Calculated properties

Within r²SCAN+rVV10, a TaC(100)/PtSi(100) stack is found to have a work of separation of 2.32 J/m2, a minimum interfacial distance of 1.85 Å and a contact potential of -1.54 eV.

Within r²SCAN+rVV10, Pm-3m LaCd(100) on Fm-3m TaN(100) is found to have a work of separation of 2.15 J/m2, a minimum interfacial distance of 2.33 Å and a contact potential of -0.282 eV.

a bilayer with CdBr2 on top of phosphorene was studied in r²SCAN+rVV10 with HSE06 band edges, where its electron barrier from phosphorene into CdBr2 equals 0.308 eV.

Within r²SCAN+rVV10, a BiNbO4(100)/Ca2AsI(10-14) stack is found to have a work of separation of 1.19 J/m2, a minimum interfacial distance of 2.21 Å and an interface dipole of 0.749 eV.

Within r²SCAN+rVV10, Pnma ZrGe(001) on P63/mmc MnTe(10-10) is found to have a minimum interfacial distance of 2.60 Å and an interface dipole of -0.849 eV.

Within r²SCAN+rVV10 with HSE06 band edges, Mo(110) on BaO(001) (rock salt structure) is found to have a Φ_Bn of 0.591 eV.

a Li(110)/CoGa(111) stack, coincidence cell 3 was studied in r²SCAN+rVV10, where its work of separation equals 2.44 J/m2, its minimum interfacial distance equals 2.41 Å and its contact potential equals -1.30 eV.

A (101)-oriented surface of As2 Ni1 U1 (P4/nmm, No. 129) was studied in r2SCAN meta-GGA, where its γ_surf equals 1.11 J/m2.

Pt(111)/Sc2Si2O7(110) was studied in r²SCAN+rVV10 with HSE06 band edges (remark: this method failed a lab check: a barrier's change between two metals on one substrate), where its Φ_Bn equals 2.57 eV and its Φ_Bp equals 3.82 eV.

Measurements on HfN (Fm-3m) find a density of 13840 kg/m³, or 13.84 g/cm³ and a cohesive energy of 8.03 eV per atom (NaCl type). Within r2SCAN meta-GGA, rock-salt HfN (Fm-3m, No. 225) is found to have a calculated density of 13.80 g/cm3, an E_hull (compound itself excluded from the hull) of 39 meV per atom, a cohesive energy of the solid of 7.45 eV/atom and a total DOS at the Fermi energy of 0.30 per eV per atom.

a Ru(0001)/CdAs2(100) stack was studied in r²SCAN+rVV10, where its minimum interfacial distance equals 2.37 Å and its interface dipole equals 0.935 eV.

Within r²SCAN+rVV10, a SnS2(0001)/Te4O9(0001) stack is found to have a work of separation of 0.269 J/m2, a minimum interfacial distance of 3.22 Å and an interface dipole of -0.00784 eV.

Within r²SCAN+rVV10 with HSE06 band edges, NdGaO3(001) on Ba2MgWO6(110) (remark: 4f levels left out) is found to have a hole barrier from NdGaO3 into Ba2MgWO6 of 0.269 eV and an electron barrier from Ba2MgWO6 into NdGaO3 of 1.65 eV.

Within r²SCAN+rVV10, a cubic C(100)/Na3P(0001) stack, coincidence cell 3 is found to have a work of separation of 0.472 J/m2, a minimum interfacial distance of 2.63 Å and an interface dipole of 1.79 eV.

an IrO2(101)/hexagonal CdSe(10-10) stack was studied in r²SCAN+rVV10 (remark: this method failed a lab check: work of separation), where its work of separation equals 1.01 J/m2.

Within r²SCAN+rVV10 with HSE06 band edges, a bilayer with HfSe3 on top of MoSi2N4 is found to have an electron barrier from MoSi2N4 into HfSe3 of -1.04 eV.

Within r²SCAN+rVV10, a FePt(001)/As2Te3(201) stack is found to have a minimum interfacial distance of 2.33 Å and an interface dipole of -0.0552 eV.

a CoSi2(111)/Bi2Te2S(0001) stack was studied in r²SCAN+rVV10, where its minimum interfacial distance equals 2.70 Å and its interface dipole equals 0.854 eV.

Within r²SCAN+rVV10, the (102) surface of In2SbP (I-42d) is found to have a γ_surf of 0.67 J/m2.

a LuIr2(100)/Cu(100) stack, coincidence cell 3 was studied in r²SCAN+rVV10, where its work of separation equals 3.15 J/m2, its minimum interfacial distance equals 2.45 Å and its contact potential equals 0.317 eV.

Within r²SCAN+rVV10 with HSE06 band edges, Cu2HgSiSe4(110) on ZnO(10-10) is found to have a hole barrier from Cu2HgSiSe4 into ZnO of 1.88 eV and an electron barrier from ZnO into Cu2HgSiSe4 of 0.397 eV.

Experimentally, Te1 Zn1 (F-43m) has a volume of 28.08 Å³/atom (diffraction). Within r2SCAN meta-GGA, Te1 Zn1 (F-43m, No. 216) is found to have an average volume per atom of 28.6 Å³/atom.

Within r²SCAN+rVV10 with HSE06 band edges, a bilayer with PtSeS on top of GeSe is found to have an electron barrier from GeSe into PtSeS of -1.14 eV.

a Ti4O5(001)/BaMoO3(100) stack was studied in r²SCAN+rVV10, where its work of separation equals 3.54 J/m2, its minimum interfacial distance equals 1.92 Å and its contact potential equals -1.21 eV.